DFT results

Formula & Space group & Case & Theory & Result & experimental value \\
\hline
CoPdNi2Ge2Si2 & Pmm2 & 2 + 2 superlattice & r²SCAN & cell volume per atom 12.8 A^3/atom & - \\
ZrTiSi & No. 63 & - & LDA & average DOS within approximately ±0.4 eV of the Fermi level 1.111 states/eV per atom & - \\
GaIn$_2$AlN$_4$ & No. 6 & 2/2 superlattice & r²SCAN & electron band mass 0.13 mₑ & - \\
MgNaSb & No. 129 & - & PBEsol & formation enthalpy -0.51 eV per atom & - \\
BaAuBi & P63/mmc & - & RPBE & elastic stiffness constant C$_{44}$ 17.01 GPa; isotropic Poisson ratio (VRH) 0.266; v$_L$ (polycrystal) 2.740 km s⁻¹; transverse sound velocity v$_t$ of the polycrystalline aggregate 1.548 km s⁻¹; Θ$_D$ (elastic) 156.5 K & - \\
AlGaN2 & P3m1 & 2 + 2 superlattice & PBE & cell volume per atom 11.2 A^3/atom & - \\
Cs2PdC2 & P-3m1 & - & r²SCAN & cell volume per atom 29.6 A^3/atom & volume 29.02 Å³/atom (diffraction) \\
SnPdAuAg & No. 31 & - & MACE-MPA-0 (machine-learned potential) & cell volume per atom 18.4 A^3/atom & - \\